Simulation summary

cubic Ne (space group Im-3m), +2% biaxial strain parallel to (001) by r2SCAN+D3(BJ) => me* 0.76 m₀; vs experiment: unstrained Ne (solid, Fm-3m): electron mass = 0.5 m_e (from Wannier series of CH3I impurity, impurity exciton spectra)
orthorhombic LaZrNO2 (space group Pmma) by r2SCAN meta-GGA => me* 0.55 m₀
monoclinic ScO2 (space group C2/m), +1.2% biaxial strain parallel to (001) by HSE12 (remark: doubtful: the k-points may have missed a band edge, or a crossing of bands) => me* 1.36 m₀
monoclinic Ta3NbO10 (space group Cm), -0.8% biaxial strain parallel to (001) by r2SCAN meta-GGA (remark: doubtful) => me* 0.57 m₀
beta-Li3N (space group P6_3/mmc) by DFT-LDA => me* 0.32 m₀
triclinic C18H14O2Te2 (space group P-1) by r2SCAN+D3(BJ) => me* 0.65 m₀
rhombohedral CO2 (space group R-3c), under 0.5 GPa pressure by rVV10 => me* 0.71 m₀
monoclinic CaO6Br2 (space group C2/c) by r2SCAN meta-GGA (remark: doubtful: two programs disagree under PBEsol) => me* 1.07 m₀
C14H10 (space group P21), at 3 GPa by SOGGA (remark: doubtful) => me* 2.20 m₀
tetragonal tungsten bronze K2LaNb5O15 (space group P4/mbm), -1.2% biaxial strain parallel to (001) by HSE06 hybrid DFT => me* 0.71 m₀
tetragonal CHN, under 4 GPa pressure by r2SCAN+D3(BJ) => me* 1.10 m₀
monoclinic C2H5F6N2As (space group P2_1/c) by r2SCAN+D3(BJ) => me* 1.19 m₀
rhombohedral Li4CuCl5 (space group R3m) by r2SCAN meta-GGA => me* 0.51 m₀
W2Mo2SeTe7 (space group P3m1), -1% uniaxial strain along [1-100] by GLLB-SC => me* 0.74 m₀
Mg3ZnSe2Te2 (space group Pmm2) by r2SCAN meta-GGA => me* 0.21 m₀
hexagonal MoSe2 (space group P-6m2), under 2 GPa pressure by GGA-PBEsol => me* 0.53 m₀; vs experiment: MoSe2 (1H monolayer, P63/mmc): electron mass = 0.8 m_e (monolayer, temperature dependence of Shubnikov-de Haas oscillation amplitude)
monoclinic Cs2CaCd2S4 (space group C2/m) by DFT-LDA => me* 0.27 m₀
orthorhombic Sc2BiSbO8 (space group Cmmm) by mTASK => me* 0.36 m₀
rhombohedral Cs3K2AuP2 (space group R-3m) by GGA-PBEsol (remark: doubtful) => me* 0.24 m₀
GaSb3S2Se2Te2 (space group Cm) by r2SCAN+D3(BJ) => me* 0.29 m₀
C10H8I2N2Pt (space group C2/c), at 4 GPa by optB88-vdW (remark: doubtful) => me* 2.50 m₀
rhombohedral Mg2Zn3STe4 (space group R3m) by GGA-PBEsol => me* 0.16 m₀
monoclinic C2H3AuClN (space group P2_1/m), under 0.5 GPa pressure by rVV10 => me* 1.03 m₀
monoclinic Te4As3PSe2 (space group Cm) by r2SCAN+D3(BJ) => me* 0.11 m₀